[DFT-PBE] strontianite (SrCO3) (space group Pnma): formation energy from the elements = -2.29 eV per atom [measured: formation enthalpy -1220.1 kJ/mol (298 K)]
[DFT-r2SCAN] RbY(TeO3)2 (space group Pnma): formation energy from the elements = -2.04 eV per atom
[DFT-r2SCAN] tetragonal AuCsBr3 perovskite: formation energy from the elements = -1.04 eV per atom
[vdW-DF2] Ce3Ga3Ge2O10S3 (space group P-62c): spin contribution to the Ce magnetic moment = 0.93 μ_B
[r²SCAN with independent particles and HSE06's gap, where absorption reaches 1 per μm] NaGe3P3 (space group No. 26), geometry: r2SCAN (remark: by direct transitions alone, 0.41 eV above the indirect gap): theoretical optical band gap energy = 2.21 eV [measured: band gap 2.06 eV (powder, diffuse reflectance)]
[DFT-r2SCAN] MnSiO3 (space group P21/c): theoretical Eg^dir = 2.63 eV
[DFT-r2SCAN] half-Heusler BiPtLu (space group No. 216): longitudinal acoustic velocity (vL) = 3.54 km s⁻¹, transverse elastic wave velocity = 1.88 km s⁻¹, Debye temperature = 216 K [measured: Debye temperature 190 K (cubic half-Heusler, calorimetric, specific heat)]
[PBE0] Cr5B3 (space group No. 140): formation energy from the elements = 0.14 eV per atom [measured: formation enthalpy -248.9 kJ/mol (tetragonal, 298 K)]
[LAK] cubic NbKO3: compression modulus = 191 GPa [measured: NbKO3 (Amm2): bulk modulus 142 GPa (high-pressure X-ray diffraction)]
[HSEsol] MoBr3 (space group No. 59): cell length a = 6.133 Å, unit cell dimension b = 11.857 Å, c = 6.844 Å [measured: a = 6.077, b = 11.442, c = 6.605 Å (X-ray diffraction, on the paper's own axes)]
[G0W0 from r²SCAN, plus r²SCAN's shift by spin-orbit coupling] CsGeB3O7 (space group No. 33), geometry: r2SCAN: theoretical Eg^dir = 8.32 eV [measured: band gap 5.76 eV]
[DFT (LDA)] orthorhombic PdS2: formation energy from the elements = -0.37 eV per atom [measured: formation enthalpy -81 kJ/mol (298 K, thermochemical tables)]
[DFT-HSE06] ICl (space group No. 14) (remark: it relaxed far from the starting structure): cell length a = 13.167 Å, unit cell dimension b = 5.055 Å, c = 11.846 Å, ∠(a, c) = 112.47 degrees
[revTPSS] PbBiO2Cl (space group Cmcm): formation energy from the elements = -1.30 eV per atom
[DFT-r2SCAN] GdRu2 (space group P63/mmc): net magnetization = 2.07 Bohr magnetons per atom [measured: saturation moment per atom 2.1 μB (MgZn2 type, 0 K)]
[revPBE+D3] rutile ZnF2 (space group P42/mnm) (remark: of the electrons alone, at long wavelengths): refractive index (RI) = 1.59, linear birefringence = 0.0351 [measured: refractive index 1.497 (rutile, single crystal)]
[vdW-DF-cx] KSb (space group No. 14): formation energy from the elements = -0.45 eV per atom [measured: formation enthalpy -82.42 kJ/mol (298.15 K, National Bureau of Standards selected value)]
[optB88-vdW] Al20V2La (space group No. 227): mean atomic volume = 17.0 Å³ per atom [measured: volume 16.99 Å³/atom (293 K, diffraction)]
[AM05] filled skutterudite Os4CeP12: spin contribution to the Ce magnetic moment = 0.00 μ_B
[revPBE] alpha-Al2O3 (space group R-3c): theoretical VBM–CBM gap = 5.73 eV [measured: band gap 8.8 eV]
[RPBE] monazite-type SrSeO4: formation energy from the elements = -1.54 eV per atom [measured: formation enthalpy -1143 kJ/mol, or -1.974 eV/atom (298 K)]
[MS2] hcp Dy (space group P63/mmc) (remark: 4f moments left out): spin contribution to the Dy magnetic moment = 0.00 μ_B [measured: ordered moment 9.5 μB (for Dy, same in ferromagnetic and helical states, neutron diffraction)]
[DFT-HSE06] wolframite-type MoMnO4, at the r2SCAN-D3 optimized geometry (remark: on the structure from r²SCAN+D3, of the electrons alone, at long wavelengths): refractive index (RI) = 2.52, linear birefringence = 0.286 [measured: MoMnO4 (C2/m): refractive index 2.11 (mean index, strongly birefringent)]
[RPBE] Cr2O3 (space group R-3c): compression modulus = 192 GPa [measured: bulk modulus 232.2 GPa (α-Al2O3 type (trigonal), single crystal, 293 K, isothermal, Hill average, ultrasonic pulse)]
[B3LYP] TaTlS3 (space group No. 62): cell length a = 9.759 Å, unit cell dimension b = 3.583 Å, c = 15.024 Å [measured: a = 9.228, b = 3.503, c = 14.209 Å (diffraction, on the paper's own axes)]
[RPBE] SnBaS2 (space group No. 14) (remark: it relaxed far from the starting structure): mean atomic volume = 32.8 Å³ per atom [measured: volume 28.57 Å³/atom (diffraction)]
[DFT (LDA)] LaVO4 (space group P21/c) (remark: the highest polar mode's): TO phonon frequency at Γ = 891 cm⁻¹
[r²SCAN+D4] Cr3Si-type V3Ge: mean atomic volume = 13.2 Å³ per atom [measured: volume 13.69 Å³/atom (diffraction)]
[vdW-DF3-opt2] Heusler Ru2MnSi (space group Fm-3m): mean atomic volume = 12.7 Å³ per atom
[CAM-B3LYP] CoHoO3 (space group No. 62), lattice parameters and atomic positions from r2SCAN+U (remark: 4f levels left out): theoretical Eg^dir = 6.49 eV
[optB86b-vdW] alpha-BeH2 (space group Ibam): formation energy from the elements = -0.10 eV per atom [measured: BeH2 (phase not stated): formation enthalpy -19 kJ/mol (298 K)]
[DFT-HSE06] AuCl3 (space group No. 14): formation energy from the elements = -0.30 eV per atom [measured: formation enthalpy -117.6 kJ/mol (298.15 K)]